Simulation summary

When Sr2TiSnO6 [P4/m] (-2.25% biaxial strain in the (110) plane, other dimensions held) is calculated with rev-vdW-DF2, the hole mass (harmonic mean over directions) is 1.112 m_e.
We ran DFT-PBEsol on AlN [P63/mmc] (remark: without LO-TO splitting) and found that its highest zone-center phonon is 785 cm⁻¹. Experimentally, AlN (F-43m) has a highest zone-centre phonon of 646 cm⁻¹ (film, infrared spectroscopic ellipsometry).
When a 2D sheet of CrPSe$_4$ (ε$_{biax}$ = +2.4% in plane) is calculated with DFT-PBEsol, the mean distance to the nearest neighbour is 2.275 Å, the height between the outermost atoms is 3.697 Å, the shortest distance from Se to its first shell of neighbours is 2.200 Å and the longest distance from Se to its first shell of neighbours is 2.564 Å.
We ran DFT (LDA) on orthorhombic PtCuSn$_2$ [Pnnm] ((001)-plane biaxial strain: +3%, cell clamped out of plane) and found that its density of states within about 0.2 eV of the Fermi level is 0.416 states/eV per atom.
When cubic Au$_4$In$_7$Sn [P-43m] is calculated with DFT (LDA), the density of states within about 0.4 eV of the Fermi level is 0.306 states/eV per atom.
When bcc molybdenum is calculated with WC, the density of states within about 0.2 eV of the Fermi level is 0.626 states/eV per atom and the mean Fermi velocity is 7.834 10⁵ m/s.
When monoclinic Ta$_4$Co$_6$RhCu [Cm] (at a pressure of 4.5 GPa) is calculated with DFT-PBEsol, the density of states within about 0.4 eV of the Fermi level is 1.252 states/eV per atom, the spin polarisation near the Fermi level is -7.45 % and the largest spin moment on one atom is 0.827 μB.
When trigonal TiPtS$_2$Se$_2$ [P-3m1] (+2% equibiaxial strain in (0001)) is calculated with r2SCAN+rVV10 (remark: doubtful), the density of states within about 0.2 eV of the Fermi level is 0.271 states/eV per atom.